Simulation summary

r²SCAN gives tetragonal rubidium tetrahydridoborate (space group P4_2/nmc) a crystal density of 2.01 g/cm³, an energy relative to competing phases of -123 meV/atom and a cohesion energy of 3.17 eV atom⁻¹. In the lab, RbBH4 (cubic, Fm-3m) shows a density of 1.92 g/cm³.

r2SCAN+rVV10 predicts that orthorhombic Rb2K2ZrPo4 (space group P2_12_12_1) has a formation energy from the elements of -1.03 eV atom⁻¹.

r²SCAN gives orthorhombic Sr5As2O2 (space group Pbam) an average volume per atom of 25.5 Å3/atom.

r²SCAN predicts that orthorhombic ZrRu2O5 (space group Pmn2_1) has a largest atomic magnetic moment of 1.01 μB, a μ_0M_s of 0.05 T and an abs(P(E_F)) of 11 %.

r2SCAN+rVV10 gives monoclinic RuSbS (space group P2_1/c) an average volume per atom of 18.3 Å3/atom.

r²SCAN predicts that tetragonal AuGaSiF6 (space group P-42_1m) has an average volume per atom of 16.1 Å3/atom.

r²SCAN predicts that orthorhombic CuNbO4 (space group Imma) has a formation energy from the elements of -1.84 eV atom⁻¹.

r2SCAN+rVV10 gives trigonal CuMgMnPtSe4 (space group P3m1) an average volume per atom of 19.5 Å3/atom.

r²SCAN gives Mn3CAs (space group P-4m2) a magnetic moment per atom of 0.00 Bohr magnetons per atom.

r²SCAN gives rhombohedral Sc4N (space group R-3m) (remark: the magnetic order is undecided) a magnetic moment per atom of 0.38 Bohr magnetons per atom.

r2SCAN+rVV10 gives monoclinic Ag2Nb2S5 (space group P2_1/m) an average volume per atom of 18.8 Å3/atom.

r²SCAN predicts that rhombohedral MgIn2Sn2Sb2 (01-12) (space group R-3m) has a specific surface energy of 0.48 J/m2.

r2SCAN+U gives tetragonal Cs4Mn3(AsF6)F9 (space group P4/nmm) a crystal density of 4.44 g/cm³ and an energy relative to competing phases of 44 meV/atom.

r²SCAN predicts that cubic dicalcium silicide (space group Fm-3m) has a formation energy from the elements of -0.55 eV atom⁻¹. In experiments on Ca2Si (Pnma), the formation enthalpy is -168 kJ/mol (powder, 298 K, Knudsen effusion mass spectrometry and microbalance).

HSE06 fit to orders, Monte Carlo predicts that tetragonal BaFe2O3 (space group I4_1/amd) (transition: Néel) has a Néel point from a fit to magnetic orders with the HSE06 hybrid functional of 151 K.

r²SCAN gives Tm2S3 (space group P2/m) (remark: 4f levels left out) a calculated VBM–CBM gap of 1.53 eV. Experimentally, Tm2S3 (cubic) has a band gap of 2.43 eV.

r²SCAN predicts that rhombohedral HfCo3 (10-11) (space group R-3m) has a specific surface energy of 2.42 J/m2.

HSE06 predicts that rhombohedral BaSr5TiRu3SbO18 (space group R3) has a calculated VBM–CBM gap of 1.47 eV.

r²SCAN gives TaMn2C2 (space group R-3m) a crystal density of 9.65 g/cm³, a cohesion energy of 6.17 eV atom⁻¹ and a total DOS at the Fermi energy of 0.267 per eV per atom.

r²SCAN predicts that rhombohedral Ca2Fe6O11 (space group R-3m) has a formation energy from the elements of -1.94 eV atom⁻¹.

r2SCAN+U gives zincochromite (zinc chromite) an average volume per atom of 10.3 Å3/atom. Experiment gives ZnCr2O4 (Fd-3m) a volume of 10.32 Å³/atom (298 K, diffraction).

r2SCAN+rVV10 gives FeRuP3 (space group C2/m) (remark: the magnetic order is undecided) a magnetic moment per atom of 0.00 Bohr magnetons per atom.

r2SCAN+rVV10 predicts that Nb5CdGa3 (space group P63/mcm) has an average volume per atom of 16.9 Å3/atom.

r²SCAN predicts that rhombohedral Sr7Ga4TiTa4O24 (space group R3) has a magnetic moment per atom of 0.00 Bohr magnetons per atom.

r²SCAN predicts that tetragonal CoAgSnGe2 (space group P-42_1m) has an average volume per atom of 17.4 Å3/atom.

r2SCAN+U gives MnFeF5 (space group C2/c) an average volume per atom of 13.2 Å3/atom.

r2SCAN+rVV10 gives trigonal Te2S (space group P3_1) a crystal density of 5.03 g/cm³, an energy relative to competing phases of 57 meV/atom, a cohesion energy of 2.64 eV atom⁻¹ and a total DOS at the Fermi energy of 0.01 per eV per atom.

r2SCAN+rVV10 gives triclinic BeSi2Sb2 (space group P1) a magnetic moment per atom of 0.00 Bohr magnetons per atom.

r2SCAN+U predicts that triclinic Mn7Fe16O32 (space group P-1) has a largest atomic magnetic moment of 4.13 μB, a μ_0M_s of 1.01 T and an energy by which FM order is favored over the best competing order of -200 meV per magnetic atom.

r²SCAN gives PbPd2TiO5 (space group Cmmm) an average volume per atom of 13.0 Å3/atom.

r2SCAN+rVV10 gives KNb6Te8 (space group P-3) a rigidity modulus of 45 GPa and a tensile modulus of 112 GPa.

r²SCAN gives tetragonal iridium monoboride (116) (space group I4_1md) a specific surface energy of 1.88 J/m2.